Calculated properties

SnHgS₃ (C222₁); r²SCAN; shear modulus 11 GPa; elastic modulus 29 GPa
SbAs3Te6 (P21/m); r²SCAN+D4; E_form 0.00 eV per atom
AgScSe2 (P3m1); r²SCAN; shear modulus 17 GPa; elastic modulus 46 GPa
langbeinite-type W₃Mg₂Cs₂O₁₂; r²SCAN; cell volume per atom 17.1 Å³/atom [lab value: volume 16.94 Å³/atom (296 K, diffraction)]
ZrHf₂N₂ (R-3m); r²SCAN; shear modulus 143 GPa; elastic modulus 352 GPa
Mg3ZnO4 (Pmn21), (230) surface; r²SCAN+rVV10; surface energy γ 1.59 J m-2
chalcopyrite InCuS₂ (I-42d), temperature: 300; r²SCAN; phonon thermal conductivity κph in the direction where it is highest, from the Boltzmann equation with r2SCAN at room temperature 9.65 W m-1 K-1; isotope-pure κph at room temperature, averaged over directions (BTE, r2SCAN) 9.23 W m-1 K-1; four-phonon contribution to the total scattering rate of heat-carrying phonons at room temperature (BTE, r2SCAN) 21.6 %; κ-weighted median phonon MFP (r2SCAN, BTE, 300 K) 231.5 nm; κph,a (300 K, r2SCAN BTE) 8.97 W m-1 K-1; BTE-calculated b-direction phonon thermal conductivity κph at room temperature in r2SCAN 8.97 W m-1 K-1 [lab value: thermal conductivity 0.037 W/(cm K) (chalcopyrite)]
Zn₂Si₂SbAs₃ (C2); phonons at Γ and the response to a field (r²SCAN+rVV10); total (electronic + ionic) dielectric constant passed to AMSET 13.4; effective polar phonon energy 33 meV
Sn₇Ti₃O₂₀ (Cmmm), element: O, site: O1; the Bethe-Salpeter equation for an X-ray absorption spectrum (on r²SCAN's bands) (remark: at one of O's 6 sites); O K-edge XANES first-peak cross section (BSE) 1.61 Mb
Be₃Co (I4/mmm); r²SCAN; cell volume per atom 8.3 Å³/atom
SnCdF₆ (R-3); r²SCAN; incompressibility 18 GPa
NiHfGe (Pnma); r²SCAN; D_calc 11.33 g/cm^3; signed distance to the hull of all other phases (positive above) 37 meV atom⁻¹; cohesive energy 5.73 eV per atom; N(EF) 0.12 per eV per atom